crystal & symmetry & lab value & method & remark & ratio of bulk modulus to shear modulus & P-wave velocity V$_{P}$ [km/s] & shear wave velocity [km/s] & average sound velocity [km/s] & Debye characteristic temperature [K] & glass limit of κ$_{lat}$ [W m-1 K-1] \\
\hline
Na2Se2 & P63/mmc & - & r2SCAN+rVV10 & - & 1.88 & 3.64 & 2.03 & 2.26 & 231 & 0.50 \\
monoclinic C$_{10}$H$_{16}$N$_{2}$O$_{4}$ & No. 4 & - & r2SCAN+rVV10 & - & 3.43 & 3.51 & 1.61 & 1.81 & 262 & 0.88 \\
orthorhombic TaPdTe$_{5}$ & No. 63 & Debye temperature = 161.4 K (layered orthorhombic, calorimetric, specific heat) & r2SCAN+rVV10 & metallic, and in good metals electrons carry most of the heat & 1.98 & 2.72 & 1.50 & 1.67 & 163 & 0.34 \\
Rh4PtIn5 & P4/mmm & - & r2SCAN & metallic, and in good metals electrons carry most of the heat & 3.62 & 4.44 & 2.00 & 2.25 & 262 & 0.72 \\
triclinic Mn$_{4}$Fe$_{3}$Ga$_{2}$ & No. 2 & - & r2SCAN & metallic, and in good metals electrons carry most of the heat & 2.36 & 4.73 & 2.46 & 2.75 & 345 & 0.95 \\
PdTe2Se2 & C2/m & - & r2SCAN+rVV10 & metallic, and in good metals electrons carry most of the heat & 2.79 & 2.92 & 1.44 & 1.61 & 160 & 0.36 \\
rhombohedral Co$_{2}$AgSn$_{4}$ & No. 166 & - & r2SCAN & metallic, and in good metals electrons carry most of the heat & 2.24 & 4.25 & 2.25 & 2.51 & 277 & 0.67 \\
hexagonal LaCo & No. 194 & - & r2SCAN & metallic, and in good metals electrons carry most of the heat & 2.51 & 3.56 & 1.82 & 2.03 & 212 & 0.49 \\
monoclinic Pd$_{8}$Ga$_{2}$As & No. 12 & - & r2SCAN & metallic, and in good metals electrons carry most of the heat & 4.74 & 4.33 & 1.76 & 1.99 & 239 & 0.71 \\
HfZr3Sb4 & R3 & - & r2SCAN & metallic, and in good metals electrons carry most of the heat & 1.83 & 4.74 & 2.67 & 2.97 & 312 & 0.70 \\
monoclinic Co$_{2}$CrO$_{5}$ & No. 15 & - & r2SCAN+U & - & 1.56 & 8.31 & 4.89 & 5.42 & 774 & 2.3 \\
Y5P4O & I4 & - & r2SCAN & metallic, and in good metals electrons carry most of the heat & 1.43 & 5.98 & 3.59 & 3.97 & 426 & 0.95 \\
Ga2TeS2 & I41md & - & r2SCAN+rVV10 & - & 1.37 & 3.85 & 2.34 & 2.59 & 262 & 0.55 \\
tetragonal Y$_{5}$BS$_{4}$ & No. 87 & - & r2SCAN & metallic, and in good metals electrons carry most of the heat & 1.44 & 6.20 & 3.72 & 4.11 & 444 & 1.0 \\
cubic La$_{8}$GeSe$_{7}$ & No. 225 & - & r2SCAN+rVV10 & metallic, and in good metals electrons carry most of the heat & 1.90 & 4.44 & 2.47 & 2.75 & 268 & 0.56 \\
monoclinic Ba$_{3}$Bi$_{2}$(PO$_{4}$)$_{4}$ & No. 15 & - & r2SCAN & - & 2.24 & 4.18 & 2.21 & 2.47 & 300 & 0.79 \\
TaMn4Ga & F-43m & - & r2SCAN & metallic, and in good metals electrons carry most of the heat & 1.63 & 4.96 & 2.88 & 3.20 & 402 & 1.1 \\
tetragonal Ti$_{5}$AlPb$_{2}$ & No. 140 & - & r2SCAN & metallic, and in good metals electrons carry most of the heat & 1.68 & 5.00 & 2.88 & 3.20 & 359 & 0.85 \\
BaPrMn2O5 & P4/mmm & - & r2SCAN+U & metallic, and in good metals electrons carry most of the heat & 1.78 & 6.02 & 3.41 & 3.79 & 472 & 1.2 \\
tetragonal CsSn & No. 142 & - & r2SCAN & - & 1.75 & 2.17 & 1.24 & 1.38 & 113 & 0.20 \\
NaPdPS4 & I4/mcm & - & r2SCAN & - & 1.76 & 3.79 & 2.15 & 2.39 & 248 & 0.54 \\
triclinic Ag$_{6}$SeSF$_{2}$ & No. 1 & - & r2SCAN & - & 6.10 & 2.81 & 1.03 & 1.17 & 131 & 0.39 \\
monoclinic Lu$_{2}$Mo$_{4}$O$_{15}$ & No. 14 & - & r2SCAN & - & 1.61 & 4.32 & 2.52 & 2.79 & 334 & 0.84 \\
Ba2 Ir1 O6 Zn1 & Fm-3m & - & r2SCAN & - & 2.22 & 5.34 & 2.83 & 3.17 & 398 & 1.1 \\
hexagonal Lu$_{8}$Te & No. 189 & - & r2SCAN & metallic, and in good metals electrons carry most of the heat & 1.33 & 3.25 & 1.99 & 2.20 & 214 & 0.43 \\
ScNi5B2 & Immm & - & r2SCAN & metallic, and in good metals electrons carry most of the heat & 2.22 & 6.89 & 3.66 & 4.09 & 557 & 1.7 \\
orthorhombic TaNbNi$_{4}$Ir$_{2}$ & No. 38 & - & r2SCAN & metallic, and in good metals electrons carry most of the heat & 2.36 & 5.47 & 2.84 & 3.18 & 402 & 1.1 \\
PtVS2 & P63/mmc & - & r2SCAN & metallic, and in good metals electrons carry most of the heat & 1.90 & 5.44 & 3.03 & 3.37 & 402 & 1.0 \\
trigonal CoNi & No. 164 & - & r2SCAN & metallic, and in good metals electrons carry most of the heat & 2.10 & 6.24 & 3.37 & 3.76 & 510 & 1.5 \\
Mg4AuGa & P4/mmm & - & r2SCAN & metallic, and in good metals electrons carry most of the heat & 2.81 & 4.10 & 2.02 & 2.26 & 240 & 0.58 \\
ZnMnSiO5 & P-1 & - & r2SCAN+U & - & 2.13 & 6.93 & 3.73 & 4.16 & 569 & 1.7 \\
tetragonal Sr$_{4}$MgZn & No. 123 & - & r2SCAN & metallic, and in good metals electrons carry most of the heat & 1.44 & 3.34 & 2.01 & 2.22 & 193 & 0.35 \\